| compound | symmetry | system | theory | remark | result | expt. |
|---|---|---|---|---|---|---|
| alpha-BiLi | - | - | r²SCAN | metallic, and in good metals electrons carry most of the heat | B/G ratio 3.55; longitudinal sound velocity 2.63 km s⁻¹; transverse sound velocity 1.19 km s⁻¹; v_m 1.34 km s⁻¹; T_D 139 K; minimum lattice thermal conductivity 0.34 W m-1 K-1 | Debye temperature = 133 K (calorimetric, T^3 term of low-temperature heat capacity in 1 kOe) |
| C14 HfOs2 | - | - | r²SCAN | - | mean ε2 over 800–2500 nm (interband only, no Drude term) 67 | - |
| tetragonal CuGeZr4 | P4/mcc | - | r²SCAN | - | interband ε_2 at 3 eV 12; interband ε_2 at 5 eV 9.0 | - |
| rhombohedral NiO24P6Sb3 | R3 | - | r2SCAN+U | - | Ni-site V_zz 14.1 ×10²¹ V/m²; asymmetry parameter of the electric field gradient at Ni 0.00; modulus of the nickel nuclear quadrupole coupling e²Qq/h 55.1 MHz; maximum nickel nuclear quadrupole resonance (NQR) frequency 27.6 MHz | - |
| PbSnTe2 | R3m | - | r2SCAN+rVV10 | - | avg. Bader vol. (Pb) 31.0 Å3; avg. Bader vol. (Sn) 25.9 Å3; avg. Bader vol. (Te) 39.9 Å3 | - |
| hexagonal ClCr3O12Sr5 | P63 | - | r2SCAN+U | - | mean combined spin moment of each Cr atom and the polarization it induces 1 μ_B | - |
| tetragonal BaP2Rh4 | P42/mnm | - | r²SCAN | - | Ba 5p orbital occupancy per atom 5.9; normalized first moment of the occupied Ba 5p projected density of states about E_F -12.73 eV; Rh 4d orbital occupancy per atom 8.3; normalized first moment of the occupied Rh 4d projected density of states about E_F -2.62 eV; P 3p orbital occupancy per atom 3.6; normalized first moment of the occupied P 3p projected density of states about E_F -4.52 eV | - |
| rhombohedral F6MgTe | R-3 | - | r²SCAN | - | average Mg Bader charge 1.80 e; average Te Bader charge 2.82 e; average F Bader charge -0.77 e | - |
| monoclinic B2Pd2Pt3 | C2/m | - | r²SCAN | - | avg. Bader vol. (Pd) 14.9 Å3; avg. Bader vol. (Pt) 16.4 Å3; avg. Bader vol. (B) 6.0 Å3 | - |
| monoclinic F6MnSn2 | C2/c | - | r2SCAN+U+rVV10 | - | hole effective mass m_h* at 4° to the [10−1] axis 2.1 m0; hole mass along the b-axis 3.5 m0; hole effective mass m_h* at 26° to the [101] axis 7.1 m0 | - |
| SrAu2Sn2 | P4/nmm | - | r²SCAN | - | maximum ρλ over the transport axes 24.7 ×10⁻¹⁶ Ω m² | - |
| SrSnO2 | Pmmn | 119Sn Mössbauer spectrum | r2SCAN+rVV10 | - | isomeric shift of Sn referred to CaSnO3 or SnO2 2.34 mm/s; Sn quadrupole splitting -3.66 mm/s; Sn-site V_zz 41.6 ×10²¹ V/m²; asymmetry parameter of the electric field gradient at Sn 0.62 | - |